DFT (r2SCAN) gives Ca1 Mg1 O6 Ti2 (C2/c, no. 15) a formation energy of -3.3 eV/atom.
r2SCAN shifted to the HSE06 gap predicts that Ba2HoTaO6 (Fm-3m) has an onset of direct absorption at 10 per μm of 5.52 eV, a direct absorption at 589 nm of 0.00 per μm and an efficiency of an ideal solar cell 0.5 μm thick by direct absorption of 0.0 %.
DFT (r2SCAN) predicts that Ca4 Mg1 Sr5 (P4/mmm, no. 123) has a hydrostatic bulk modulus of 15.2 GPa.
DFT (r2SCAN) gives scandium tellurite (Sc₂(TeO₃)₃) (P2₁/c, no. 14) an electrons per atom (filled shells, O 2p) of 5.0 and a band centre from the valence band top (filled shells, O 2p) of -2.47 eV.
r2SCAN+rVV10 gives Ba7Bi2SbO2 (I4/mmm) a mean Bader basin volume (Ba) of 29.3 Å³, a mean Bader basin volume (Bi) of 60.9 Å³, a mean Bader basin volume (Sb) of 54.0 Å³ and a mean Bader basin volume (O) of 16.5 Å³.
r2SCAN+U gives InGa2MoO6 (C2/c) a mean Bader basin volume (In) of 11.4 Å³, a mean Bader basin volume (Ga) of 8.8 Å³, a mean Bader basin volume (Mo) of 12.6 Å³ and a mean Bader basin volume (O) of 13.3 Å³.
DFT (r2SCAN) gives Bi4 Ca1 Ti3 (Fmmm, no. 69) a field gradient Vzz (Ca) of -0.34 ×10²¹ V/m², a field gradient's asymmetry (Ca) of 0.62, a quadrupole coupling size (Ca) of 0.334 MHz and a highest NQR line (Ca) of 0.069 MHz.
DFT (r2SCAN) gives B4 Eu2 Rh5 (Fmmm, no. 69) a quadrupole coupling size (B) of 0.650 MHz and a highest NQR line (B) of 0.352 MHz.
r2SCAN+rVV10 gives CH₇N₃O₄S (P2₁/c, no. 14) a hole mass (along a) of 7.0 m_e and a hole mass (along b) of 26 m_e.
DFT (r2SCAN) predicts that Hf3 N8 Nb1 Zr3 (R3̄m, no. 166) has a wavelength (dip in reflectance) of 500 nm and a reflectance (dip in reflectance) of 6 %.
DFT (r2SCAN) predicts that P1 S5 Y5 (C2/m, no. 12) has a formation energy of -2.3 eV/atom.
DFT (r2SCAN) predicts that Ga5 Ir1 Sc3 (P6̄2m, no. 189) has an interband ε2 (3 eV) of 16 and an interband ε2 (5 eV) of 11.
DFT (r2SCAN) predicts that ThMn12-type titanium beryllide has a plasma frequency of 5.19 eV, a rms Fermi velocity of 6.33 ×10⁵ m/s, a resistivity times mean free path of 12.3 ×10⁻¹⁶ Ω m², a lowest plasma frequency of 4.37 eV, a highest plasma frequency of 6.51 eV and a resistivity times mean free path along best axis of 8.03 ×10⁻¹⁶ Ω m².
DFT (r2SCAN) predicts that Ag1 Cl6 Cu1 Os1 (P3̄1c, no. 163) has an energy above hull of 34 meV/atom, a cohesive energy of 3.15 eV/atom, a density of 4.88 g/cm³ and a formation energy with spin-orbit coupling of -0.636 eV/atom.
DFT (r2SCAN) predicts that Al6 Cu1 Mn5 (Cmmm, no. 65) has a states at the Fermi level per eV per atom of its element (Mn 3d) of 0.53, a states at the Fermi level per eV per atom of its element (Cu 3d) of 0.099 and a states at the Fermi level per eV per atom of its element (Al 3p) of 0.21.
r2SCAN+rVV10 predicts that C26H26Cl4P2W (P-1) has a magnetic moment of 0.0 μB/atom.
DFT (r2SCAN) predicts that As2 Cl1 La3 O7 (P4₂/mnm, no. 136) has a mean Bader charge (La) of 2.21 e, a mean Bader charge (As) of 1.72 e, a mean Bader charge (O) of -1.33 e and a mean Bader charge (Cl) of -0.79 e.
DFT (r2SCAN) predicts that In1 Mg2 Sr6 (Fmmm, no. 69) has a states at the Fermi level per eV per atom of its element (Sr 4d) of 0.86, a states at the Fermi level per eV per atom of its element (In 5s) of 0.028 and a states at the Fermi level per eV per atom of its element (In 5p) of 0.77.
DFT (r2SCAN) gives Ni1 Pd2 Sc3 (P4/mmm, no. 123) a plasma frequency of 5.98 eV, a rms Fermi velocity of 6.14 ×10⁵ m/s, a resistivity times mean free path of 8.80 ×10⁻¹⁶ Ω m², a lowest plasma frequency of 5.92 eV, a highest plasma frequency of 6.11 eV and a resistivity times mean free path along best axis of 8.78 ×10⁻¹⁶ Ω m².
r2SCAN+U predicts that Sc2VO5 (Pna21) has a volume of 11 Å³/atom. Experimentally, Sc2VO5 (I-4) has a volume of 11.08 Å³/atom (296 K, diffraction).
hybrid DFT (HSE06) gives C9H18N2O2 (P-1) a theoretical least direct gap of 5.76 eV and a theoretical band gap with spin-orbit coupling of 5.68 eV.
r2SCAN+rVV10 predicts that As2 Au2 Na1 Rb3 (Pm, no. 6) has a volume of 30 Å³/atom.
r2SCAN+U gives Cr1 O5 Sn2 (P1̄, no. 2) an elastic constant (C45) of -4.3 GPa, an elastic constant (C46) of 6.6 GPa and an elastic constant (C56) of 14.3 GPa.
DFT (r2SCAN) predicts that Ag2 O5 Te1 (Cc, no. 9) has a mean Bader charge (Ag) of 1.02 e, a mean Bader charge (Te) of 3.40 e and a mean Bader charge (O) of -1.09 e.